Bi2O3 (bismuth oxide) [Fd-3m]; SevenNet-l3i5+D3(BJ) (machine-learned potential); modulus of rigidity (Hill average): 20.09 GPa; Hill-averaged Young's modulus: 52.07 GPa; elastic stiffness c11: 63.07 GPa; elastic stiffness c12: 32.16 GPa; elastic stiffness c44: 23.95 GPa; polycrystalline Poisson's ratio ν (Hill average): 0.296 [measured: Bi2O3 (β (tetragonal)): Young's modulus 90 GPa (490 nm film on fused quartz, (021) oriented, nanoindentation)]
Bi [Fmmm]; PBE+D3(BJ); average volume per atom: 32.7 Å3/atom [measured: Bi (R-3m): volume 35.39 Å³/atom (diffraction)]
HfZrCN [R3m], +3% biaxial strain in the (0001) plane, other dimensions held; GGA-PBE; density of electronic states g(E) within roughly 0.2 eV on either side of the Fermi level: 0.247 states/eV per atom; mean Fermi velocity ⟨v_F⟩: 8.321 10⁵ m/s
Zr3Mo3Bi2 [R32], -1% biaxial strain in the (0001) plane; GGA-PBE (remark: doubtful); density of electronic states g(E) within roughly 0.2 eV on either side of the Fermi level: 0.615 states/eV per atom